germanium; PBEsol; volume per atom 22.8 Å³ per atom; vs experiment: volume = 22.64 Å³/atom (298 K, diffraction)
beta-lead dioxide, under an applied pressure of 3 GPa; WC; volume per atom 14.4 Å³ per atom; vs experiment: PbO2 (P42/mnm) at ambient pressure: volume = 13.87 Å³/atom (diffraction)
potassium iodide [No. 225]; PBEsol; volume per atom 43.1 Å³ per atom; vs experiment: volume = 44.09 Å³/atom (diffraction)
CdF6Pt [No. 148]; PBEsol; volume per atom 13.9 Å³ per atom; vs experiment: volume = 13.82 Å³/atom (diffraction)
Pt2CuAg [P4/mmm]; EAM (force field); volume per atom 14.2 Å³ per atom
CdSnTe3Zn [No. 156]; PET-OMAD-S (machine-learned potential); volume per atom 34.9 Å³ per atom
α′-Ag3In [No. 221], under an applied pressure of 7.5 GPa; r2SCAN+D3(BJ); volume per atom 16.9 Å³ per atom; vs experiment: Ag3In (Pm-3m) at ambient pressure: volume = 17.79 Å³/atom (diffraction)
CsCl-type AgCd; SCAN; volume per atom 18.4 Å³ per atom; vs experiment: volume = 18.46 Å³/atom (diffraction)
W3Ni [Pm-3m]; PBEsol; volume per atom 14.4 Å³ per atom
antifluorite lithium oxide; RPBE; volume per atom 8.8 Å³ per atom; vs experiment: volume = 8.23 Å³/atom (diffraction)
ε-ZrH2 [I4/mmm], at 8 GPa; PBEsol; volume per atom 8.5 Å³ per atom; vs experiment: ZrH2 (I4/mmm) at ambient pressure: volume = 9.13 Å³/atom (diffraction)
α-tin [No. 227]; LDA; volume per atom 34.3 Å³ per atom; vs experiment: volume = 34.19 Å³/atom (diffraction)